Simulation summary

AuYO2 (space group No. 194) by HSE06 → computed smallest direct gap 3.64 eV, computed E_g^SOC 3.35 eV, volumetric mass density 8.02 g/cm3, formation energy with respect to competing phases 30 meV atom⁻¹
ScH3 (space group No. 223) by r²SCAN → computed smallest direct gap 0.35 eV
ScO(OH) (space group Pmn21) by HSE06 → computed smallest direct gap 6.42 eV
alpha-SnS (space group No. 62) by HSE06 → computed smallest direct gap 1.70 eV; vs experiment: smallest direct gap 1.3 eV (orthorhombic, approximate)
SnLi2I6 (space group No. 162) by HSE06 → computed smallest direct gap 1.53 eV
RaGa2O4 (space group I-4) by r²SCAN → computed smallest direct gap 3.68 eV
Al3AsSe2S (space group No. 38) by HSE06 → computed smallest direct gap 2.90 eV
InKS2 (space group No. 166) by HSE06 → computed smallest direct gap 3.13 eV, volumetric mass density 3.78 g/cm3, formation energy with respect to competing phases 59 meV atom⁻¹
La2ThO4I2 (space group I4/mmm) by HSE06 → computed smallest direct gap 4.83 eV
NbO2F (space group No. 8) by r²SCAN → computed smallest direct gap 3.34 eV; vs experiment: NbO2F (alloy, Pm-3m): band gap 3.29 eV (UV-vis diffuse reflectance)
Cu2CdO2 (space group C222) by HSE06 → computed smallest direct gap 1.38 eV, volumetric mass density 6.14 g/cm3, formation energy with respect to competing phases 84 meV atom⁻¹
Sn2K3GeSb3 (space group No. 156) by HSE06 → computed smallest direct gap 0.58 eV